First-principles data

At the HSE level, orthorhombic Cd$_{2}$SnO$_{4}$ shows a ΔH$_{f}$ of -1.35 eV/atom.
According to r²SCAN, Heusler Au$_{2}$HfIn has a mean atomic volume of 19.1 Å³/atom. Measurements on Au2HfIn (Fm-3m) find a volume of 17.28 Å³/atom (diffraction).